cubic sodium thiophosphate, +1.5% uniaxial strain along [111]
functional: DFT (PBEsol)
mean atomic volume: 21 Å^3/atom
observed: unstrained Na3PS4 (P-421c): volume = 21.44 Å³/atom (300 K, diffraction)

CaZn5 (P6/mmm)
functional: CHGNet 0.3.0 (machine-learned potential)
mean atomic volume: 18 Å^3/atom

ZrSn3O8 (P3m1)
functional: PBE+U
mean atomic volume: 31 Å^3/atom

Cd2HgF6 (P-3m1)
functional: DFT-LDA
mean atomic volume: 13 Å^3/atom

NiCoPt2 (Cmmm), -1% biaxial strain in the (010) plane
functional: EAM (force field)
mean atomic volume: 13 Å^3/atom

CrHfCN (Cm)
functional: DFT (r2SCAN)
mean atomic volume: 11 Å^3/atom

Fe2PO5 (Imma)
functional: DFT (PBEsol)
mean atomic volume: 11 Å^3/atom
observed: Fe2PO5 (I41/amd): volume = 11.08 Å³/atom (293 K, diffraction)

ZnAuCu (Imma)
functional: PET-MAD-S 1.6 (machine-learned potential)
mean atomic volume: 16 Å^3/atom

CuPt-ordered InGaSb2 (R3m), +0.75% biaxial strain in the (0001) plane
functional: PET-OMat-S (machine-learned potential)
mean atomic volume: 34 Å^3/atom

CoAg (P-6m2), -3% uniaxial strain along [11-20]
functional: MACE-MPA-0 (machine-learned potential)
mean atomic volume: 15 Å^3/atom

TiCoNi2Al2 (P3m1)
functional: MACE-MPA-0 (machine-learned potential)
mean atomic volume: 12 Å^3/atom

Si5GeN8 (Pm), +0.75% uniaxial strain along [100]
functional: PET-MAD-S 1.6 (machine-learned potential)
mean atomic volume: 11 Å^3/atom

R8 germanium, +3% biaxial strain in the (0001) plane
functional: DFT (PBE)
mean atomic volume: 23 Å^3/atom
observed: unstrained Ge (Fd-3m): volume = 22.63 Å³/atom (diffraction)

AuMnC2O6 (R-3), at 20 GPa
functional: DFT-LDA
mean atomic volume: 9 Å^3/atom

Hf3WO8 (Pmmm)
functional: CHGNet 0.3.0 (machine-learned potential)
mean atomic volume: 11 Å^3/atom

Ga3PBi2 (Imm2)
functional: DFT (PBE)
mean atomic volume: 29 Å^3/atom

Ta3VO10 (Pm), at 2 GPa
functional: DFT (PBEsol)
mean atomic volume: 12 Å^3/atom

cubic double perovskite cesium silver indium bromide, at 3 GPa
functional: DFT (PBEsol)
mean atomic volume: 30 Å^3/atom

InScB2S6 (R-3)
functional: PET-OMat-S+D3(BJ) (machine-learned potential)
mean atomic volume: 19 Å^3/atom

MgTi4O8 (R-3m), -0.8% biaxial strain in the (0001) plane
functional: DFT (PBEsol)
mean atomic volume: 11 Å^3/atom

ZnCo6P4 (P-6m2)
functional: PET-OMat-S (machine-learned potential)
mean atomic volume: 11 Å^3/atom

Ni4Cd3Si3 (Pm), +0.8% biaxial strain in the (100) plane
functional: DFT (PBEsol)
mean atomic volume: 15 Å^3/atom

Cs2SnGeCl6 (P4/mmm)
functional: PET-MAD-S 1.6 (machine-learned potential)
mean atomic volume: 32 Å^3/atom

HfTaNiSi2 (I-4m2)
functional: SevenNet-l3i5 (machine-learned potential)
mean atomic volume: 16 Å^3/atom